According to r2SCAN, Ba8BiRh7F40 (barium bismuth rhodium fluoride) [P-1] has a volume per atom of 15.9 Å3/atom.

At the r2SCAN level, Zr3NiAs2 (zirconium nickel arsenide) [Pnma] shows a volume per atom of 18.0 Å3/atom.

According to revTPSS, V5Ge [P42/mmc] has a volume per atom of 13.1 Å3/atom.

Experimentally, NbGa3 (I4/mmm) has a volume of 15.65 Å³/atom (293 K, diffraction). According to r2SCAN, TiAl3-type NbGa3 has a volume per atom of 15.7 Å3/atom.

According to r2SCAN, Zr23TcN12 (zirconium technetium nitride) [Pmm2] (without spin polarization) has a volume per atom of 15.9 Å3/atom.

According to r2SCANh, Ge23O44(CO4) [C2] has a volume per atom of 13.2 Å3/atom.

At the r2SCAN+rVV10 level, N2S3O2 [C2/c] shows a volume per atom of 16.6 Å3/atom.

In experiments on CuSe2 (Pnnm), the volume is 19.43 Å³/atom (diffraction). At the r2SCAN+rVV10 level, CuSe2 [Pa-3] shows a volume per atom of 18.9 Å3/atom.

According to r2SCAN+rVV10, CsBaI3 (cesium barium iodide) [Pnma] has a volume per atom of 48.2 Å3/atom.

At the r2SCAN+U+rVV10 level, Ni9O10 (nickel oxide) [P-1] shows a volume per atom of 9.3 Å3/atom.

As measured, SrCO3 (Pnma) has a volume of 12.76 Å³/atom (diffraction). At the r2SCAN level, aragonite-type SrCO3 shows a volume per atom of 12.9 Å3/atom.

According to r2SCAN, the Sc-Pt compound Sc5Pt2 [Ibam] has a volume per atom of 20.5 Å3/atom.

At the r2SCAN level, Ti(CO3)2 [P21/c] shows a volume per atom of 11.6 Å3/atom.

According to r2SCAN, the Mn-Fe compound Mn2Fe [I4/mmm] has a volume per atom of 13.5 Å3/atom.

When NpNi2 (Fd-3m) is measured, the volume is 14.90 Å³/atom (diffraction). At the r2SCAN level, C15 NpNi2 shows a volume per atom of 14.9 Å3/atom.

According to r2SCAN, the Nd-Mg-Ag compound NdMg2Ag [Fm-3m] has a volume per atom of 22.6 Å3/atom.